Task: estimate the PBEsol result for tetragonal Ga2GeMgN4 [I-42m, No. 121] (-0.5% uniaxial strain along [001]).
Answer: mean atomic volume 11.5 Å³ per atom

Task: estimate the PET-MAD-S 1.6 (machine-learned potential) result for GaGe5 [P-3m1] (remark: doubtful: it relaxed to a cell whose proportions differ from the given one's by over 8%).
Answer: mean atomic volume 18.9 Å³ per atom

Q: What does vdW-DF-C09 give for rock-salt YAs [Fm-3m]?
A: The mean atomic volume is 23.9 Å³ per atom.
Measurements on it find a volume of 24.21 Å³/atom (diffraction).

Q: What does MACE-MPA-0 (machine-learned potential) give for PdCuPO [P4/nmm]?
A: The mean atomic volume is 15.5 Å³ per atom.

Q: What does PET-MAD-S 1.6 (machine-learned potential) give for SrCaSn [Pnma]?
A: The mean atomic volume is 35.1 Å³ per atom.
In the lab, SrCaSn (Pnma) shows a volume of 35.12 Å³/atom (diffraction).

Q: What does LDA give for MgCdCu4O6 [Pmm2]?
A: The mean atomic volume is 10.5 Å³ per atom.

Q: What does PET-OMat-S+D3(BJ) (machine-learned potential) give for trigonal S2Te [P-3m1, No. 164] (+1.5% biaxial strain in the (0001) plane)?
A: The mean atomic volume is 24.3 Å³ per atom.

Task: estimate the SOGGA result for cubic FeGaIrTi [F-43m, No. 216].
Answer: mean atomic volume 12.9 Å³ per atom

Task: estimate the HSE06 result for tetragonal MnRh2Sc [P4/mmm, No. 123].
Answer: mean atomic volume 15.4 Å³ per atom

Q: What does r²SCAN+rVV10 give for TiNbC2 [Pmm2]?
A: The mean atomic volume is 11.2 Å³ per atom.

Task: estimate the WC result for Zr2Nb [I4/mmm].
Answer: mean atomic volume 20.5 Å³ per atom

Q: What does PBEsol give for trigonal B2GaNSb2 [P3m1, No. 156]?
A: The mean atomic volume is 16.1 Å³ per atom.

Task: estimate the CAM-B3LYP result for orthorhombic Hg2MgSe2Te [Imm2, No. 44].
Answer: mean atomic volume 30.5 Å³ per atom

Task: estimate the PET-OMAD-S+D3(BJ) (machine-learned potential) result for orthorhombic Au2S4SiZn [Pmn21, No. 31] (-2.4% biaxial strain in the (001) plane).
Answer: mean atomic volume 18.7 Å³ per atom

Task: estimate the rVV10 result for cubic Kr [Pm-3n, No. 223] (at 1.5 GPa).
Answer: mean atomic volume 37.4 Å³ per atom

Q: What does PET-OMAD-S (machine-learned potential) give for monoclinic InP2Sb2Tl3 [C2, No. 5]?
A: The mean atomic volume is 31.1 Å³ per atom.

Q: What does Stillinger-Weber (force field) give for orthorhombic HgSTeZn [I212121, No. 24] (+1.5% uniaxial strain along [001])?
A: The mean atomic volume is 26.5 Å³ per atom.

Task: estimate the HSEsol result for monoclinic ordered Si0.5Ge0.375Sn0.125 [Cm, No. 8].
Answer: mean atomic volume 23.0 Å³ per atom

Task: estimate the PET-MAD-S 1.6 (machine-learned potential) result for tetragonal ordered InP0.5Sb0.5 [I-42d, No. 122].
Answer: mean atomic volume 29.9 Å³ per atom

Q: What does LAK give for orthorhombic Co2MoTi [Cmmm, No. 65]?
A: The mean atomic volume is 13.3 Å³ per atom.

Task: estimate the PBEsol result for rhombohedral AuFRb2 [R-3m, No. 166].
Answer: mean atomic volume 29.3 Å³ per atom

Q: What does r²SCAN give for monoclinic Si2TaTi [P2/m, No. 10]?
A: The mean atomic volume is 15.3 Å³ per atom.

Task: estimate the PBEsol result for monoclinic AlO4W [C2/m, No. 12] (-0.5% biaxial strain in the (010) plane).
Answer: mean atomic volume 9.8 Å³ per atom
As measured, unstrained AlO4W (C2/m) has a volume of 9.78 Å³/atom (diffraction).

Task: estimate the PET-OMAD-S (machine-learned potential) result for tetragonal CuPt2W [P4/mmm, No. 123] (+1.5% biaxial strain in the (100) plane).
Answer: mean atomic volume 14.4 Å³ per atom